Calculated properties

Calculations on SrY2S4 (Cmcm, orthorhombic) with r2SCAN+rVV10 yield a volume of 24.5 Å³ per atom.

With DFT-r2SCAN, we obtain for Co6Al5Ge (Cmmm, orthorhombic) a volume of 11.4 Å³ per atom.

With DFT-r2SCAN, we obtain for LaRhPd2Ga4 (R-3m, rhombohedral) a volume of 17.8 Å³ per atom.

With r2SCAN+U, we obtain for PbFeO4 (P2/c, monoclinic) a volume of 11.5 Å³ per atom.

Calculations on Ba6SnN2 (C2/c, monoclinic) with r2SCAN+rVV10 yield a volume of 36.8 Å³ per atom.

With r2SCAN+rVV10, we obtain for C10H24N2O2 (P21, monoclinic) a volume of 7.4 Å³ per atom.

Calculations on Mg2Rh5InSi2 (P4/mbm, tetragonal) with DFT-r2SCAN yield a volume of 15.3 Å³ per atom.

Calculations on Mg5Ga2Sn2 (Cmce, orthorhombic) with DFT-r2SCAN yield a volume of 21.9 Å³ per atom.

Calculations on C17H14BFN2O2 (P21, monoclinic) with r2SCAN+rVV10 yield a volume of 9.5 Å³ per atom.

With DFT-r2SCAN, we obtain for Ta6C5 (C2/m, monoclinic) a volume of 12.0 Å³ per atom.

With DFT-r2SCAN, we obtain for HfTi3Rh6 (P21/m, monoclinic) a volume of 14.9 Å³ per atom.

With DFT-r2SCAN, we obtain for Ba2CuPtO6 (P-3m1, trigonal) a volume of 14.4 Å³ per atom.

Calculations on clinosafflorite (CoAs2) with DFT-r2SCAN yield a volume of 15.3 Å³ per atom. Experimentally, it has a volume of 15.42 Å³/atom (diffraction).

Calculations on CaSb2 (P21/m, monoclinic) with r2SCAN+rVV10 yield a volume of 28.7 Å³ per atom.

With DFT-r2SCAN, we obtain for ScRuRhIn (Pmmm, orthorhombic) a volume of 16.3 Å³ per atom.

With DFT-r2SCAN, we obtain for Sc2ZrRh5Ge2 (P4/mbm, tetragonal) a volume of 16.3 Å³ per atom.